DFT results

Tl2InBSe6 (P1, no. 1); r2SCAN+rVV10; total magnetic moment per atom 0.00 μ_B/atom
La4O5Te (I-4, no. 82); r2SCAN; total magnetic moment per atom 0.00 μ_B/atom
ordered HfBr0.5Cl2.5 (Amm2, no. 38); HSE06+D3; total magnetic moment per atom 0.00 μ_B/atom
KCoPO4·H2O (Pc); r2SCAN+U; theoretical bandgap energy 3.58 eV
Lu8Te (P-62m, no. 189); r2SCAN; V/N 28.4 Å^3/atom [experimental value: volume 28.74 Å³/atom (diffraction)]
ScBeAl (P-62m, no. 189), NSP calculation; r2SCAN; shear modulus of elasticity 67 GPa; modulus of elasticity 159 GPa
KSm2NiO5 (Pnma, no. 62); r2SCAN+U; V/N 14.0 Å^3/atom
CsMn2FeSe4 (P2, no. 3); r2SCAN; V/N 32.4 Å^3/atom
Rb2PtTe2 (Immm, no. 71); HSE06; theoretical Eg^dir 2.30 eV
LaCuS2 (P21/c, no. 14); HSE06; theoretical bandgap energy 2.29 eV
Tl2VOF5 (Imm2, no. 44); r2SCAN+rVV10; calculated density 5.07 g/cm3; formation energy ΔEcp relative to the most competing phases 61 meV per atom; cohesion energy 4.36 eV atom⁻¹
LaCoN3 (C2/m, no. 12); HSE06; theoretical bandgap energy 1.36 eV
SrSiI (P-3m1); optB86b-vdW; calculated density 4.24 g/cm3; formation energy ΔEcp relative to the most competing phases 99 meV per atom; density of states at the Fermi level 0.26 per eV per atom
KSmB4O8 (P21212, no. 18); r2SCAN; calculated density 3.47 g/cm3; formation energy ΔEcp relative to the most competing phases 45 meV per atom
B1 LiBr; r2SCAN; E_form -1.74 eV atom⁻¹ [experimental value: formation enthalpy -83.9 kcal/mol (NaCl type, 298 K)]
Ga3PSe3 (Cm, no. 8); HSE06; theoretical Eg^dir 1.88 eV; calculated density 4.79 g/cm3
Ag3Cd2Fe3S8 (Cc, no. 9); r2SCAN+rVV10; calculated density 4.66 g/cm3; formation energy ΔEcp relative to the most competing phases 61 meV per atom; cohesion energy 3.68 eV atom⁻¹
Ba3PtI4 (P-3m1, no. 164); rev-vdW-DF2; total magnetic moment per atom 0.00 μ_B/atom
TaFeCoSi (F-43m, no. 216); r2SCAN; V/N 12.4 Å^3/atom
LiCuGa2Se4 (I-4, no. 82); r2SCANh; theoretical Eg^dir 2.08 eV; calculated density 4.89 g/cm3; formation energy ΔEcp relative to the most competing phases 4 meV per atom
LiEu2CuSb2 (Pmmn, no. 59); r2SCAN; highest magnetic moment on any atom 6.88 μB; saturation magnetisation μ_0M_s 1.07 T; modulus of the electron spin polarization P(EF) 100 %; energetic preference for ferromagnetism over the lowest-lying alternative ordering 9 meV per magnetic atom
ReB2 (Pmmn, no. 59); PBE; E_form -0.36 eV atom⁻¹
Ca2Fe2VO8 (P1, no. 1); r2SCAN; V/N 12.2 Å^3/atom
Ag2F5 (C2/m, no. 12); r2SCANh; theoretical bandgap energy 1.42 eV